Relaxed structures from a DFT study of Pd on Cd's site in CdS (F-43m)

They can include metastable forms and reference structures, such as a clean host or a free molecule. Learned potentials proposed many of the starting structures, and made any amorphous part.

A periodic cell (Cd26PdS27, atomic moments summing to 1.6 μB), relaxed in r2SCAN:
54
Lattice="-8.8163 0 8.8163 0 8.8163 8.8163 -8.8163 8.8163 0" pbc="T T T"
Cd -2.91 0.018 2.911
Cd -2.916 5.821 2.918
Cd -8.814 5.937 2.904
Cd -5.828 8.774 2.992
S -4.405 4.385 4.411
S -7.334 7.316 4.442
S -10.274 10.276 4.421
Cd -2.986 8.787 5.827
Cd -5.907 0.019 5.904
Cd -5.894 5.82 5.905
Cd -11.76 5.891 5.874
Cd -8.807 8.812 5.89
Cd -11.746 11.762 5.889
S -4.428 7.323 7.339
S -7.345 10.291 7.349
S -7.365 4.337 7.366
S -10.278 7.331 7.356
S -13.215 10.275 7.359
S -10.279 13.235 7.353
Pd -8.816 0.165 8.817
Cd -14.731 5.939 8.818
Cd -8.816 5.855 8.817
Cd -2.898 5.941 8.818
Cd -11.746 8.812 8.826
Cd -5.885 8.814 8.808
Cd -8.815 11.768 8.818
Cd -14.704 11.711 8.858
S -10.172 16.289 10.184
S -10.266 4.338 10.268
S -13.195 7.318 10.298
S -7.353 7.334 10.278
S -16.135 10.155 10.319
S -10.285 10.292 10.286
S -4.413 10.277 10.275
S -13.214 13.249 10.266
S -7.348 13.234 10.284
Cd -8.824 8.815 11.744
Cd -11.752 11.786 11.744
Cd -5.882 11.763 11.745
Cd -5.876 5.89 11.756
Cd -17.592 11.715 11.751
S -10.294 7.322 13.198
S -13.226 10.32 13.222
S -7.354 10.279 13.214
S -16.18 13.251 13.237
S -10.275 13.251 13.208
S -13.225 16.19 13.224
Cd -8.817 5.942 14.732
Cd -8.862 11.721 14.691
Cd -14.703 11.785 14.699
S -10.315 10.174 16.129
S -13.24 13.251 16.177
S -16.267 16.29 16.274
Cd -11.752 11.719 17.585

A periodic cell (Cd26PdS27, charge +2), relaxed in r2SCAN:
54
Lattice="-8.8163 0 8.8163 0 8.8163 8.8163 -8.8163 8.8163 0" pbc="T T T"
Cd -3.17 3.183 0.303
Cd -6.005 8.687 2.815
Cd -2.958 0.099 2.991
Cd -0.047 3.022 3.026
S -4.453 4.446 4.363
S -7.421 7.323 4.386
S -10.303 10.344 4.426
Cd -3.356 8.528 5.462
Cd -8.514 3.178 5.652
Cd -5.818 0.097 5.851
Cd -2.962 3.032 5.852
Cd -11.762 5.901 5.867
Cd -5.913 5.907 5.862
Cd -8.861 8.838 5.856
Cd -5.939 11.741 5.855
S -10.312 7.357 7.321
S -4.447 7.374 7.348
S -13.205 10.343 7.326
S -7.398 10.298 7.317
S -10.3 13.288 7.331
S -7.348 4.452 7.39
S -8.842 1.015 8.816
Cd -5.789 3.019 8.767
Cd -2.984 5.89 8.801
Cd -8.834 5.979 8.8
Cd -11.777 8.838 8.77
Cd -5.962 8.854 8.78
Cd -8.856 11.784 8.774
Pd -8.805 16.416 8.828
S -13.249 7.327 10.212
S -10.314 10.297 10.232
S -16.233 10.41 10.214
S -7.384 13.246 10.246
S -10.245 4.454 10.285
S -7.344 7.361 10.288
S -4.457 10.256 10.277
S -13.24 13.254 10.306
S -10.428 16.096 10.41
Cd -11.774 5.909 11.719
Cd -8.853 8.854 11.67
Cd -11.774 11.739 11.694
Cd -5.918 11.779 11.715
Cd -5.863 5.942 11.768
Cd -8.89 14.635 11.776
S -13.392 10.291 13.056
S -10.287 7.376 13.184
S -7.355 10.255 13.175
S -16.144 13.259 13.209
S -13.208 16.192 13.234
S -10.345 13.132 13.267
Cd -8.833 5.896 14.649
S -16.04 16.104 16.02
S -13.184 13.137 16.102
Cd -14.675 14.641 17.557

A periodic cell (Cd26PdS27, charge +2, atomic moments summing to 1.5 μB), relaxed in r2SCAN with forces of up to 0.15 eV/Å left:
54
Lattice="-8.8163 0 8.8163 0 8.8163 8.8163 -8.8163 8.8163 0" pbc="T T T"
Cd -2.934 2.95 0.028
Cd -5.877 5.877 0.033
Cd -2.934 0.039 2.935
Cd -5.871 2.94 2.944
Cd -0.032 2.952 2.94
Cd -8.782 5.875 2.944
Cd -2.95 5.897 2.948
Cd -5.888 8.818 2.929
S -4.408 4.403 4.408
S -7.35 7.357 4.407
S -10.273 10.271 4.412
Cd -5.883 0.039 5.881
Cd -2.947 2.94 5.871
Cd -8.783 2.951 5.878
Cd -11.748 5.888 5.884
Cd -5.867 5.897 5.867
Cd -0.036 5.876 5.872
Cd -8.812 8.816 5.904
Cd -5.882 11.75 5.883
S -7.345 4.417 7.349
S -10.284 7.34 7.348
S -7.346 10.285 7.347
S -10.285 13.209 7.348
S -4.404 7.357 7.351
S -13.225 10.271 7.361
Cd -5.88 2.951 8.79
Cd -8.815 5.895 8.818
Cd -2.94 5.878 8.782
Cd -11.729 8.815 8.819
Cd -5.902 8.817 8.813
Cd -8.816 11.744 8.816
Pd -8.812 17.59 8.82
S -16.284 10.19 10.169
S -10.175 16.243 10.179
S -10.284 4.417 10.286
S -7.345 7.341 10.287
S -13.228 7.357 10.281
S -10.286 10.285 10.286
S -4.406 10.271 10.274
S -13.222 13.224 10.285
S -7.348 13.209 10.285
Cd -5.883 5.889 11.75
Cd -8.821 8.817 11.728
Cd -11.749 11.75 11.751
S -10.281 7.357 13.226
S -13.223 10.287 13.225
S -7.358 10.27 13.223
S -16.164 13.224 13.226
S -10.283 13.223 13.226
S -13.224 16.169 13.226
Cd -11.743 8.818 14.704
S -13.224 13.224 16.165
S -10.159 10.184 16.285
S -16.274 16.243 16.269

A periodic cell (Cd26PdS27, charge +4), relaxed in r2SCAN:
54
Lattice="-8.8163 0 8.8163 0 8.8163 8.8163 -8.8163 8.8163 0" pbc="T T T"
Cd -3.281 3.221 0.307
Cd -5.87 8.65 2.949
Cd -3.022 0.019 3.007
Cd -0.222 3.183 3.171
S -4.44 4.41 4.378
S -7.424 7.333 4.378
S -10.311 10.253 4.385
Cd -8.508 3.217 5.533
Cd -3.318 8.536 5.503
Cd -2.987 2.917 5.832
Cd -0.116 5.85 5.812
Cd -5.921 5.895 5.837
Cd -11.73 5.862 5.897
Cd -8.849 8.827 5.881
Cd -5.951 11.716 5.875
S -7.392 4.438 7.349
S -10.32 7.354 7.312
S -4.467 7.361 7.334
S -13.252 10.252 7.32
S -7.403 10.287 7.323
S -10.33 13.201 7.303
Cd -5.643 3.182 8.597
Cd -3 5.849 8.707
Cd -8.85 5.976 8.784
Cd -11.755 8.827 8.78
Cd -5.978 8.835 8.772
Cd -8.849 11.771 8.782
Cd -5.878 14.616 8.814
Pd -8.834 16.84 8.794
S -8.619 1.302 9.015
S -10.288 4.445 10.245
S -13.258 7.336 10.207
S -10.31 10.286 10.225
S -7.367 7.347 10.265
S -4.435 10.197 10.269
S -7.354 13.174 10.277
S -13.197 13.271 10.305
S -10.348 16.076 10.291
S -16.077 10.588 10.378
Cd -11.802 5.9 11.714
Cd -5.925 5.907 11.705
Cd -8.862 8.835 11.652
Cd -11.755 11.713 11.681
Cd -5.878 11.716 11.751
Cd -8.816 14.618 11.752
S -13.337 10.322 13.111
S -10.303 7.366 13.165
S -7.361 10.195 13.192
S -10.349 13.178 13.195
S -16.146 13.273 13.25
S -13.228 16.079 13.219
Cd -5.812 8.832 14.609
S -13.25 13.18 16.096
S -16.159 16.07 16.097

A periodic cell (Cd26PdS27, charge -2), relaxed in r2SCAN with forces of up to 0.20 eV/Å left:
54
Lattice="-8.8163 0 8.8163 0 8.8163 8.8163 -8.8163 8.8163 0" pbc="T T T"
Pd -0.314 0.213 0.333
S -4.388 4.399 4.387
S -7.319 7.331 4.369
S -10.271 10.271 4.392
Cd -8.792 8.802 5.835
Cd -5.86 5.889 5.855
Cd -11.734 11.746 5.856
S -7.313 4.387 7.313
S -10.266 7.331 7.33
S -4.371 7.33 7.32
S -13.211 10.271 7.313
S -7.327 10.267 7.328
S -10.263 13.211 7.312
Cd -8.791 5.843 8.789
Cd -11.761 8.812 8.799
Cd -5.837 8.802 8.792
Cd -14.715 11.701 8.84
Cd -8.798 11.769 8.798
Cd -11.718 14.691 8.825
S -16.197 10.229 10.202
S -10.272 4.4 10.275
S -13.219 7.325 10.264
S -7.331 7.331 10.268
S -10.269 10.272 10.271
S -4.393 10.271 10.273
S -13.224 13.202 10.271
S -7.314 13.213 10.264
S -10.274 16.105 10.268
Cd -11.733 5.892 11.733
Cd -14.719 8.877 11.677
Cd -17.581 11.691 11.676
Cd -5.862 11.746 11.733
Cd -8.833 14.695 11.715
Cd -11.687 17.594 11.683
Cd -8.801 8.812 11.764
Cd -11.756 11.758 11.759
Cd -14.674 14.681 11.764
S -10.263 7.324 13.224
S -13.207 10.255 13.213
S -7.312 10.271 13.216
S -16.178 13.212 13.216
S -10.265 13.199 13.227
S -13.223 16.18 13.226
Cd -11.674 8.88 14.725
Cd -8.849 11.692 14.723
Cd -14.662 11.765 14.662
Cd -11.763 14.678 14.67
Cd -17.532 14.77 14.759
Cd -14.769 17.55 14.77
S -10.195 10.216 16.218
S -13.213 13.212 16.18
S -16.298 16.295 16.301
Cd -14.758 14.77 17.533
Cd -11.677 11.692 17.579

A periodic cell (Cd26PdS27, charge -1, atomic moments summing to 0.9 μB), relaxed in r2SCAN:
54
Lattice="-8.8163 0 8.8163 0 8.8163 8.8163 -8.8163 8.8163 0" pbc="T T T"
Pd -8.807 8.812 0.005
Cd -2.947 5.886 2.938
S -4.407 4.391 4.409
S -7.334 7.34 4.4
S -10.275 10.272 4.389
Cd -5.872 5.886 5.876
Cd -8.809 8.815 5.864
Cd -11.775 11.714 5.865
Cd -8.823 14.714 5.911
S -7.338 4.405 7.341
S -4.391 7.342 7.336
S -7.339 10.28 7.342
S -10.304 13.179 7.33
S -10.283 7.347 7.352
S -13.253 10.27 7.361
Cd -8.816 5.863 8.817
Cd -11.773 8.815 8.824
Cd -5.86 8.815 8.807
Cd -8.817 11.758 8.816
Cd -11.711 14.72 8.816
Cd -5.92 14.719 8.814
Cd -14.726 11.752 8.868
S -10.169 16.17 10.181
S -10.293 4.406 10.294
S -13.241 7.342 10.297
S -7.347 7.348 10.283
S -16.203 10.269 10.26
S -10.293 10.279 10.291
S -4.379 10.271 10.273
S -7.328 13.18 10.303
S -13.213 13.25 10.282
Cd -14.731 8.876 11.723
Cd -17.588 11.758 11.734
Cd -8.812 14.715 11.718
Cd -11.669 17.592 11.672
Cd -8.825 8.816 11.769
Cd -5.86 11.715 11.767
Cd -11.765 11.776 11.763
Cd -14.678 14.721 11.769
S -10.3 7.34 13.233
S -13.222 10.286 13.226
S -7.357 10.273 13.246
S -16.162 13.25 13.236
S -10.284 13.249 13.215
S -13.223 16.221 13.225
Cd -11.715 8.879 14.729
Cd -14.683 11.775 14.686
Cd -8.866 11.755 14.718
Cd -11.771 14.719 14.679
Cd -14.781 17.591 14.774
S -10.236 10.259 16.202
S -13.231 13.248 16.169
S -16.277 16.166 16.266
Cd -11.721 11.749 17.578

A periodic cell (Cd26PdS27, charge +1, atomic moments summing to 2.3 μB), relaxed in r2SCAN with forces of up to 0.11 eV/Å left:
54
Lattice="-8.8163 0 8.8163 0 8.8163 8.8163 -8.8163 8.8163 0" pbc="T T T"
Cd -2.933 2.93 0.008
Cd -2.938 0.043 2.939
Cd -0.007 2.93 2.935
Cd -8.804 5.902 2.936
Cd -2.94 5.863 2.94
Cd -5.879 8.808 2.938
S -4.407 4.391 4.41
S -7.343 7.349 4.414
S -10.27 10.276 4.422
Cd -5.879 0.043 5.877
Cd -8.809 2.929 5.882
Cd -11.752 5.892 5.88
Cd -5.876 5.864 5.876
Cd -8.807 8.812 5.902
Cd -2.936 8.808 5.879
Cd -11.747 11.763 5.885
Cd -5.881 11.761 5.882
S -4.413 7.349 7.345
S -7.345 10.29 7.349
S -7.351 4.395 7.351
S -10.281 7.337 7.353
S -13.212 10.277 7.361
S -10.276 13.234 7.355
Cd -5.883 2.93 8.807
Cd -14.7 5.901 8.829
Cd -8.816 5.877 8.816
Cd -2.933 5.901 8.801
Cd -11.734 8.812 8.824
Cd -5.895 8.815 8.811
Cd -8.815 11.755 8.816
Pd -8.812 17.603 8.82
S -16.263 10.184 10.183
S -10.213 16.257 10.211
S -10.28 4.395 10.283
S -13.219 7.348 10.289
S -7.35 7.338 10.28
S -10.285 10.291 10.285
S -4.417 10.28 10.275
S -13.226 13.226 10.282
S -7.356 13.236 10.279
Cd -8.824 8.814 11.73
Cd -11.751 11.761 11.749
Cd -5.887 11.765 11.747
Cd -5.882 5.893 11.751
S -10.287 7.351 13.219
S -13.223 10.291 13.226
S -7.361 10.278 13.213
S -16.166 13.226 13.224
S -10.282 13.224 13.227
S -13.224 16.174 13.225
Cd -8.831 5.902 14.697
S -13.221 13.225 16.168
S -16.236 16.257 16.237
S -10.179 10.178 16.271

A periodic cell (Cd26PdS27, charge +3, atomic moments summing to 0.7 μB), relaxed in r2SCAN:
54
Lattice="-8.8163 0 8.8163 0 8.8163 8.8163 -8.8163 8.8163 0" pbc="T T T"
Cd -3.269 3.232 0.303
Cd -5.9 8.663 2.917
Cd -3.008 0.068 3.007
Cd -0.148 3.124 3.112
S -4.452 4.412 4.366
S -7.411 7.324 4.391
S -10.306 10.297 4.407
Cd -8.512 3.228 5.549
Cd -3.328 8.53 5.493
Cd -5.809 0.067 5.805
Cd -2.971 2.976 5.846
Cd -0.061 5.871 5.829
Cd -11.758 5.898 5.87
Cd -5.906 5.888 5.854
Cd -8.854 8.825 5.867
Cd -5.949 11.728 5.873
S -10.321 7.355 7.312
S -4.453 7.358 7.344
S -13.228 10.296 7.325
S -7.403 10.288 7.319
S -10.314 13.246 7.32
S -7.381 4.435 7.364
Cd -5.704 3.122 8.671
Cd -2.985 5.87 8.762
Cd -8.852 5.971 8.783
Cd -11.766 8.825 8.777
Cd -5.976 8.833 8.769
Cd -8.853 11.771 8.778
Cd -5.878 14.644 8.784
Pd -8.809 16.607 8.821
S -8.689 1.113 8.95
S -13.245 7.326 10.219
S -10.314 10.287 10.226
S -10.272 4.439 10.254
S -7.367 7.347 10.266
S -4.45 10.224 10.259
S -16.134 10.481 10.317
S -7.371 13.212 10.259
S -13.218 13.264 10.31
S -10.409 16.099 10.374
Cd -11.785 5.891 11.727
Cd -5.903 5.927 11.729
Cd -8.866 8.833 11.655
Cd -11.757 11.726 11.684
Cd -5.908 11.734 11.722
Cd -8.843 14.643 11.755
S -13.345 10.316 13.102
S -10.293 7.362 13.178
S -7.372 10.224 13.179
S -10.356 13.181 13.214
S -16.141 13.267 13.23
S -13.231 16.14 13.216
S -16.076 16.099 16.034
S -13.234 13.183 16.089

A periodic cell (Cd26PdS27, charge -1, atomic moments summing to 0.8 μB), relaxed in r2SCAN:
54
Lattice="-8.8163 0 8.8163 0 8.8163 8.8163 -8.8163 8.8163 0" pbc="T T T"
Cd -8.8 5.896 2.929
Cd -3.004 5.903 2.931
Cd -11.637 8.788 2.867
Cd -5.946 8.876 2.943
Cd -0.02 2.983 2.964
S -4.427 4.397 4.426
S -7.338 7.337 4.446
S -10.3 10.294 4.441
Cd -0.044 5.848 5.84
Cd -3.009 2.904 5.911
Cd -11.767 5.892 5.876
Cd -5.862 5.891 5.924
Cd -8.821 8.825 5.891
S -10.311 13.18 7.339
S -7.359 4.415 7.364
S -10.307 7.36 7.372
S -4.362 7.35 7.362
S -13.317 10.262 7.375
S -7.33 10.279 7.36
Cd -8.831 5.888 8.837
Cd -11.818 8.819 8.831
Cd -5.838 8.824 8.826
Cd -8.827 11.748 8.82
Cd -5.938 14.689 8.799
Pd -17.378 8.757 8.851
Cd -14.761 11.761 8.894
Cd -11.651 14.76 8.851
S -10.091 16.225 10.202
S -10.323 4.431 10.302
S -13.301 7.352 10.292
S -7.341 7.36 10.292
S -16.241 10.307 10.336
S -10.314 10.273 10.289
S -4.36 10.277 10.292
S -7.339 13.172 10.31
S -13.196 13.258 10.27
Cd -8.84 8.818 11.767
Cd -5.859 11.713 11.771
Cd -11.772 11.777 11.771
Cd -14.66 14.727 11.761
S -10.328 7.34 13.215
S -13.212 10.275 13.24
S -7.364 10.271 13.239
S -16.131 13.233 13.225
S -10.281 13.239 13.226
S -13.194 16.214 13.216
Cd -8.87 11.738 14.737
Cd -14.669 11.768 14.704
Cd -14.787 17.568 14.738
Cd -11.682 8.899 14.757
S -13.203 13.223 16.185
S -16.267 16.082 16.17
S -10.16 10.209 16.252
Cd -11.675 11.712 17.571

A periodic cell (Cd26PdS27, charge -2), relaxed in r2SCAN:
54
Lattice="-8.8163 0 8.8163 0 8.8163 8.8163 -8.8163 8.8163 0" pbc="T T T"
S -4.407 4.402 4.409
S -7.34 7.338 4.386
S -10.287 10.286 4.396
Cd -8.808 8.819 5.846
Cd -5.88 5.896 5.877
Cd -11.754 11.749 5.878
S -7.337 4.399 7.339
S -4.387 7.336 7.342
S -13.236 10.286 7.345
S -7.342 10.279 7.345
S -10.291 13.218 7.343
S -10.281 7.352 7.351
Pd -8.817 0.026 8.811
Cd -8.817 5.857 8.816
Cd -11.787 8.819 8.824
Cd -5.845 8.819 8.809
Cd -8.817 11.771 8.816
Cd -14.749 11.713 8.88
Cd -11.703 14.74 8.871
S -16.249 10.212 10.196
S -10.221 16.215 10.22
S -10.293 4.399 10.297
S -13.245 7.337 10.293
S -7.349 7.352 10.284
S -10.289 10.279 10.291
S -4.393 10.286 10.29
S -13.229 13.224 10.277
S -7.341 13.219 10.291
Cd -14.753 8.902 11.694
Cd -17.567 11.711 11.698
Cd -8.872 14.741 11.701
Cd -11.695 17.584 11.696
Cd -11.754 5.896 11.754
Cd -8.825 8.819 11.787
Cd -5.881 11.748 11.752
Cd -11.771 11.775 11.775
Cd -14.685 14.699 11.766
S -10.292 7.337 13.248
S -13.223 10.267 13.226
S -7.344 10.286 13.239
S -16.173 13.224 13.221
S -10.272 13.223 13.232
S -13.223 16.182 13.226
Cd -14.676 11.775 14.676
Cd -17.579 14.741 14.748
Cd -11.764 14.697 14.683
Cd -11.695 8.903 14.756
Cd -8.884 11.71 14.753
Cd -14.752 17.585 14.752
S -13.216 13.222 16.175
S -16.224 16.212 16.228
S -10.194 10.208 16.257
Cd -11.698 11.711 17.566
Cd -14.744 14.738 17.577

A periodic cell (Cd63PdS64, atomic moments summing to 1.6 μB), relaxed in r2SCAN:
128
Lattice="-11.755 0 11.755 0 11.755 11.755 -11.755 11.755 0" pbc="T T T"
Cd -2.894 0.018 2.893
Cd -2.917 5.833 2.917
Cd -5.861 8.787 2.939
Cd -11.75 8.888 2.89
Cd -11.718 14.641 2.921
Cd -8.763 11.717 2.994
S -4.404 4.392 4.405
S -7.342 7.331 4.413
S -10.273 10.267 4.434
S -13.211 13.215 4.414
Cd -5.876 5.86 5.879
Cd -14.688 8.829 5.869
Cd -8.814 8.786 5.896
Cd -2.938 8.789 5.862
Cd -5.879 11.738 5.876
Cd -11.745 11.75 5.886
Cd -14.685 14.692 5.879
Cd -8.814 14.7 5.884
S -4.41 7.333 7.345
S -16.162 13.221 7.349
S -7.349 4.392 7.351
S -10.287 7.317 7.366
S -13.22 10.281 7.355
S -7.346 10.269 7.35
S -10.281 13.224 7.352
S -13.22 16.166 7.352
Cd -8.837 5.832 8.839
Cd -17.641 8.829 8.822
Cd -11.755 8.807 8.82
Cd -5.891 8.79 8.818
Cd -8.815 11.75 8.815
Cd -2.993 11.727 8.761
Cd -14.691 11.756 8.819
Cd -17.633 14.692 8.826
Cd -11.753 14.697 8.819
Cd -14.685 17.644 8.825
Cd -8.863 0.019 8.859
S -10.302 4.343 10.3
S -13.22 7.328 10.29
S -7.363 7.319 10.288
S -16.156 10.281 10.29
S -10.286 10.279 10.286
S -4.427 10.272 10.275
S -19.098 13.215 10.3
S -13.222 13.223 10.288
S -7.351 13.224 10.28
S -16.159 16.165 10.29
S -10.288 16.168 10.288
S -13.219 19.119 10.291
Cd -5.884 11.752 11.745
Pd -11.757 0.187 11.754
Cd -11.756 5.848 11.754
Cd -14.69 8.807 11.755
Cd -8.821 8.808 11.753
Cd -20.623 8.889 11.758
Cd -2.886 8.892 11.753
Cd -17.626 11.751 11.765
Cd -11.755 11.753 11.755
Cd -20.594 14.637 11.795
Cd -14.691 14.697 11.757
Cd -8.819 14.697 11.752
Cd -17.622 17.643 11.767
Cd -11.755 17.646 11.755
S -13.099 22.179 13.107
S -13.21 4.343 13.208
S -16.145 7.318 13.222
S -10.291 7.329 13.218
S -19.079 10.268 13.236
S -13.224 10.279 13.224
S -7.354 10.282 13.218
S -16.158 13.224 13.229
S -10.288 13.223 13.222
S -4.41 13.216 13.21
S -19.11 16.152 13.221
S -13.222 16.168 13.222
S -7.35 16.165 13.22
S -16.13 19.144 13.206
S -10.289 19.117 13.22
S -22.012 13.094 13.258
Cd -11.756 8.808 14.688
Cd -5.871 8.828 14.686
Cd -14.695 11.75 14.694
Cd -8.819 11.756 14.69
Cd -17.627 14.699 14.696
Cd -11.758 14.697 14.69
Cd -5.877 14.692 14.683
Cd -20.569 17.635 14.696
Cd -8.823 17.643 14.685
Cd -14.685 17.657 14.682
S -13.222 7.319 16.146
S -13.209 19.143 16.129
S -16.135 22.061 16.134
S -16.161 10.27 16.162
S -10.29 10.282 16.155
S -19.082 13.234 16.184
S -13.23 13.225 16.157
S -7.347 13.222 16.16
S -22.044 16.153 16.158
S -16.157 16.184 16.152
S -10.289 16.166 16.159
S -19.101 19.115 16.163
Cd -8.823 8.828 17.638
Cd -11.765 11.752 17.624
Cd -5.878 11.753 17.632
Cd -14.7 14.702 17.622
Cd -8.825 14.693 17.63
Cd -23.499 17.644 17.644
Cd -17.634 17.643 17.631
Cd -11.766 17.646 17.618
S -13.235 10.272 19.081
S -16.187 13.236 19.077
S -10.3 13.217 19.096
S -19.112 16.185 19.109
S -13.225 16.158 19.102
S -22.059 19.144 19.135
S -16.166 19.117 19.099
S -19.131 22.062 19.13
Cd -11.759 8.892 20.622
Cd -11.797 14.647 20.581
Cd -17.642 14.701 20.565
Cd -14.7 17.637 20.565
Cd -20.583 17.657 20.581
S -13.258 13.109 22.001
S -16.162 16.157 22.041
S -19.136 19.143 22.057
S -22.161 22.181 22.164
Cd -14.679 14.644 23.465
Cd -17.646 17.645 23.498

A periodic cell (Cd63PdS64, charge +2), relaxed in r2SCAN:
128
Lattice="-11.755 0 11.755 0 11.755 11.755 -11.755 11.755 0" pbc="T T T"
Cd -3.164 3.177 0.344
Cd -5.889 8.768 2.906
Cd -8.875 11.585 2.883
Cd -2.956 5.922 2.971
Cd -14.7 11.819 3.021
Cd -11.79 14.759 3.064
S -4.415 4.412 4.398
S -7.368 7.328 4.388
S -10.34 10.243 4.414
S -13.22 13.249 4.46
Cd -2.948 8.78 5.83
Cd -6.007 11.692 5.75
Cd -2.961 2.979 5.911
Cd -5.887 5.887 5.87
Cd -8.85 8.765 5.869
Cd -11.763 11.741 5.909
Cd -17.62 11.755 5.887
Cd -8.814 14.648 5.874
Cd -11.75 17.627 5.887
S -7.357 4.412 7.341
S -10.322 7.305 7.344
S -4.413 7.357 7.343
S -13.238 10.271 7.349
S -7.377 10.251 7.327
S -16.162 13.23 7.347
S -10.292 13.213 7.348
S -13.225 16.182 7.359
Cd -3.336 11.395 8.421
Cd -11.412 3.173 8.595
Cd -5.843 2.979 8.793
Cd -14.685 5.883 8.824
Cd -8.785 5.92 8.803
Cd -2.937 5.901 8.818
Cd -11.76 8.818 8.807
Cd -5.926 8.779 8.81
Cd -8.844 11.726 8.801
Cd -20.485 11.818 8.806
Cd -14.696 11.758 8.814
Cd -11.767 14.688 8.813
Cd -5.932 14.653 8.806
Cd -8.827 17.598 8.785
S -10.251 4.451 10.34
S -13.234 7.343 10.277
S -7.352 7.34 10.312
S -16.162 10.271 10.272
S -10.296 10.267 10.283
S -4.447 10.268 10.309
S -19.049 13.248 10.288
S -13.23 13.218 10.28
S -7.384 13.206 10.272
S -16.151 16.182 10.285
S -10.294 16.156 10.273
S -13.213 19.129 10.296
Cd -14.704 8.818 11.75
Cd -17.602 11.741 11.748
Cd -11.766 11.749 11.744
Cd -5.95 11.76 11.747
Cd -14.697 14.687 11.743
Cd -8.845 14.689 11.748
Cd -20.447 14.755 11.719
Cd -11.765 17.604 11.745
Cd -5.867 17.577 11.72
Cd -8.754 20.471 11.718
S -11.752 0.987 11.779
Cd -11.751 5.963 11.76
Cd -8.823 8.832 11.761
Cd -17.624 17.624 11.762
Cd -14.729 20.532 11.767
Pd -11.732 22.264 11.781
S -16.168 7.307 13.189
S -10.27 7.355 13.242
S -19.099 10.246 13.171
S -13.228 10.267 13.214
S -7.346 10.279 13.235
S -16.163 13.213 13.218
S -10.294 13.21 13.216
S -22.084 13.327 13.183
S -7.354 16.148 13.207
S -13.237 16.156 13.216
S -16.186 19.087 13.241
S -10.306 19.1 13.203
S -13.172 4.453 13.26
S -4.45 13.183 13.252
S -19.085 16.174 13.264
S -13.345 21.94 13.37
Cd -11.75 8.833 14.688
Cd -14.71 11.726 14.667
Cd -8.827 11.755 14.683
Cd -17.638 14.647 14.697
Cd -11.762 14.688 14.665
Cd -5.924 14.707 14.723
Cd -14.725 17.595 14.684
Cd -8.834 17.616 14.676
Cd -20.552 17.666 14.713
Cd -17.624 20.585 14.709
Cd -11.791 20.466 14.759
S -19.22 13.174 16.047
S -16.185 10.252 16.134
S -13.238 13.206 16.125
S -13.2 7.342 16.159
S -10.276 10.279 16.164
S -7.346 13.2 16.164
S -16.187 16.125 16.164
S -10.302 16.148 16.156
S -22.001 16.178 16.183
S -13.271 19.021 16.207
S -19.084 19.115 16.181
S -16.152 22.042 16.177
Cd -11.764 11.76 17.56
Cd -14.705 14.652 17.578
Cd -8.787 14.706 17.587
Cd -17.635 17.62 17.631
Cd -11.789 17.574 17.647
Cd -20.557 20.584 17.64
Cd -14.705 20.56 17.644
S -16.268 13.205 18.998
S -13.204 10.27 19.063
S -10.258 13.182 19.06
S -19.102 16.127 19.079
S -13.258 16.067 19.144
S -22.026 19.09 19.08
S -16.157 19.065 19.108
S -19.085 22.041 19.11
Cd -23.499 20.538 20.538
Cd -17.62 20.56 20.559
S -21.898 21.948 21.921
S -16.123 16.071 22.008
S -19.06 19.025 21.994
